CaF2 (Fm-3m), -2% biaxial strain in the (001) plane / PET-MAD-S 1.6 (machine-learned potential) / lattice thermal conductivity at 300 K, averaged over x, y and z: 11.23 W m⁻¹ K⁻¹ / κph(300 K) perpendicular to the c axis: 10.87 W m⁻¹ K⁻¹ / κL along the c axis at 300 K: 11.95 W m⁻¹ K⁻¹ / average lattice thermal conductivity of the isotopically pure crystal at 300 K: 11.29 W m⁻¹ K⁻¹ [measured: unstrained CaF2 (Fm-3m): thermal conductivity 10 W/(m K) (300 K), thermal conductivity 10 W/(m K) (295 K); unstrained CaF2 (fluorite, Fm-3m): thermal conductivity 9.71 W/(m K)]
Zn2TeSe (P-4m2) / HSEsol (remark: doubtful: it includes the strain energy of another functional's geometry) / ΔE_mix vs. F-43m ZnSe and F-43m ZnTe: 24.46 meV atom⁻¹
intermetallic NbMo2Al (P4/mmm) / r2SCAN meta-GGA / mean density of states in a window of roughly ±0.2 eV centred on EF: 0.710 states/eV per atom / average Fermi velocity: 3.934 10⁵ m/s
SnGe (F-43m), +1.6% biaxial strain in the (001) plane / GGA-PBEsol / mean density of states in a window of roughly ±0.2 eV centred on EF: 0.057 states/eV per atom / Voigt–Reuss–Hill shear modulus: 30.03 GPa / Young's modulus (Voigt–Reuss–Hill average): 74.80 GPa / E_strain: 3.370 meV atom⁻¹ / mean in-plane stress σ∥ (positive = tensile): 1.153 GPa / polycrystalline Poisson's ratio ν (Hill average): 0.245